Calculated properties

| Formula | Space group | Case | Method | Remark | Result | experiment |
|---|---|---|---|---|---|---|
| orthorhombic cesium tetrachlorogallate | Pnma, no. 62 | - | r2SCAN+rVV10 | - | calculated least direct gap 5.23 eV | - |
| Ti(NO3)4 | P21/c | - | hybrid DFT (HSE06) | - | calculated least direct gap 4.72 eV | - |
| monoclinic FeMn2NaO6 | C2/m, no. 12 | - | PBE0 | - | calculated least direct gap 4.70 eV; density 3.85 g/cm³ | - |
| rhombohedral Ac4O12Ti3 | R-3, no. 148 | - | hybrid DFT (HSE06) | - | calculated least direct gap 4.59 eV; calculated band gap with spin-orbit coupling 4.47 eV | - |
| hexagonal O8SiSn6 | P6_3mc, no. 186 | - | hybrid DFT (HSE06) | - | calculated least direct gap 2.58 eV; calculated band gap with spin-orbit coupling 2.56 eV; density 5.21 g/cm³; energy above competing phases 49 meV/atom | - |
| rhombohedral Cu2ScSe2Te2Y | R3m, no. 160 | - | hybrid DFT (HSE06) | - | calculated least direct gap 1.91 eV; calculated band gap with spin-orbit coupling 1.16 eV; density 5.55 g/cm³; energy above competing phases 38 meV/atom | - |
| cubic O8Sr6Zr | Fm-3m, no. 225 | - | hybrid DFT (HSE06) | - | calculated least direct gap 5.32 eV; calculated band gap with spin-orbit coupling 5.29 eV | - |
| W3Mo2O15 | Pnma | - | hybrid DFT (HSE06) | - | calculated least direct gap 2.74 eV; calculated band gap with spin-orbit coupling 2.71 eV | - |
| triclinic FeO7Ti3 | P-1, no. 2 | - | hybrid DFT (HSE06) | - | calculated least direct gap 1.70 eV | - |
| triclinic Au2Ge8In22S44Zr | P-1, no. 2 | spin-unpolarized | r2SCANh | - | calculated least direct gap 1.73 eV; density 4.59 g/cm³ | - |
| ceria (cerium(IV) oxide) | Fm-3m, no. 225 | - | hybrid DFT (HSE06) | - | calculated least direct gap 3.67 eV | smallest direct gap = 3.27 eV (cubic fluorite, powder, UV-vis absorption) |
| orthorhombic Cl2HK3O6PtS2 | Cmc2_1, no. 36 | - | DFT (r2SCAN) | - | calculated least direct gap 3.60 eV | - |
| Sr3TeO6 | P21/c | - | r2SCANh | - | calculated least direct gap 5.25 eV; density 5.46 g/cm³; energy above competing phases 6 meV/atom | - |
| monoclinic AsCs2PSi | C2/m, no. 12 | - | hybrid DFT (HSE06) | - | calculated least direct gap 2.31 eV; calculated band gap with spin-orbit coupling 1.88 eV | - |
| PdO2 | P-3m1 | - | hybrid DFT (HSE06) | - | calculated least direct gap 2.88 eV | - |
| orthorhombic O7Pr2Sc2Sr | Cmc2_1, no. 36 | - | hybrid DFT (HSE06) | 4f levels left out | calculated least direct gap 5.56 eV | - |
| orthorhombic calcium metasilicate | Cmcm, no. 63 | - | hybrid DFT (HSE06) | - | calculated least direct gap 6.47 eV | - |
| monoclinic platinum ditelluride | P2_1/c, no. 14 | - | DFT (r2SCAN) | - | calculated least direct gap 1.14 eV | PtTe2 (layered 1T, P-3m1): band gap = 0.5 eV (monolayer, scanning tunneling spectroscopy) |
| Pb2Ac2O7 | Fd-3m | - | hybrid DFT (HSE06) | - | calculated least direct gap 1.83 eV | - |
| RbCdAs | P63/mmc | - | hybrid DFT (HSE06) | - | calculated least direct gap 0.49 eV; calculated band gap with spin-orbit coupling 0.38 eV | - |
| monoclinic BiLi3O6Zn2 | C2/m, no. 12 | - | hybrid DFT (HSE06) | - | calculated least direct gap 3.25 eV | - |
| orthorhombic La2O5Zr | Pnma, no. 62 | - | hybrid DFT (HSE06) | - | calculated least direct gap 5.26 eV; density 5.99 g/cm³; energy above competing phases 21 meV/atom | - |
| monoclinic AgNa2Te6Y3 | C2/m, no. 12 | - | hybrid DFT (HSE06) | - | calculated least direct gap 2.16 eV; calculated band gap with spin-orbit coupling 1.49 eV | - |
| monoclinic Cu2NiO4 | C2/c, no. 15 | - | r2SCAN+U | - | calculated least direct gap 0.60 eV | - |
| rhombohedral NaScSe2 | R-3m, no. 166 | - | hybrid DFT (HSE06) | - | calculated least direct gap 3.05 eV; calculated band gap with spin-orbit coupling 2.05 eV; density 4.08 g/cm³; energy above competing phases -131 meV/atom | - |
| trigonal F2O4Y2Zr | P-3m1, no. 164 | - | hybrid DFT (HSE06) | - | calculated least direct gap 6.04 eV | - |
| Li4V2O7 | P212121 | - | hybrid DFT (HSE06) | - | calculated least direct gap 5.16 eV | - |
| rhombohedral Ge2H7I6NO | R3, no. 146 | - | hybrid DFT (HSE06) | - | calculated least direct gap 1.77 eV | - |
| orthorhombic As6Be3Ge2Si | Fdd2, no. 43 | - | hybrid DFT (HSE06) | - | calculated least direct gap 1.66 eV; calculated band gap with spin-orbit coupling 1.31 eV | - |
| SrBi2O4 | C2/m | - | hybrid DFT (HSE06) | - | calculated least direct gap 3.82 eV | - |
| triclinic B8Hf3O20Ti | P1, no. 1 | - | hybrid DFT (HSE06) | - | calculated least direct gap 4.07 eV; calculated band gap with spin-orbit coupling 4.02 eV | - |
| cubic Ag3S4Ta | P-43m, no. 215 | - | hybrid DFT (HSE06) | - | calculated least direct gap 2.41 eV; calculated band gap with spin-orbit coupling 1.70 eV | - |